Task: estimate the r²SCAN+D4 result for As₂In₅P₃ (R3m, rhombohedral).
Answer: atomic volume 26.6 Å3/atom

Task: estimate the PBE result for Cu₂LaSi₂ (I4/mmm, tetragonal).
Answer: atomic volume 17.2 Å3/atom

Q: What does PBE give for ZrGa2-type Al₂Ti (-2% uniaxial strain along [010])?
A: The atomic volume is 15.8 Å3/atom.
As measured, unstrained Al2Ti (Cmmm) has a volume of 16.09 Å³/atom (diffraction).

Task: estimate the PBEsol result for CoRh (P6̄m2, hexagonal) (+1% biaxial strain in the (11-20) plane).
Answer: atomic volume 12.5 Å3/atom

Task: estimate the GFN1-xTB (tight binding) result for 2H-AsGa.
Answer: atomic volume 24.1 Å3/atom
In the lab, AsGa (F-43m) shows a volume of 22.59 Å³/atom (diffraction).

Task: estimate the PET-OMat-S (machine-learned potential) result for NaCl-type SeSn (-2% biaxial strain in the (001) plane).
Answer: atomic volume 26.8 Å3/atom
In the lab, unstrained SeSn (Fm-3m) shows a volume of 27.27 Å³/atom (diffraction).

Task: estimate the PBEsol result for Co₄MnNi₃ (P4̄m2, tetragonal) (+1.6% biaxial strain in the (100) plane).
Answer: atomic volume 10.7 Å3/atom

Task: estimate the GFN1-xTB (tight binding) result for CSi7 (Amm2).
Answer: atomic volume 19.1 Å3/atom

Task: estimate the PET-OMAD-S (machine-learned potential) result for C₂SiW (Pmn2₁, orthorhombic).
Answer: atomic volume 11.5 Å3/atom

Task: estimate the PBEsol result for LaO₈ScTa₂ (Cm, monoclinic).
Answer: atomic volume 13.3 Å3/atom

Task: estimate the PBE+D3(BJ) result for Cl₂Zn (R3̄m, rhombohedral) (at 0.5 GPa).
Answer: atomic volume 20.8 Å3/atom
Experimentally, Cl2Zn (P21/c) at ambient pressure has a volume of 25.10 Å³/atom (diffraction).

Q: What does PBE give for AlCoEr (Amm2, orthorhombic)?
A: The atomic volume is 17.1 Å3/atom.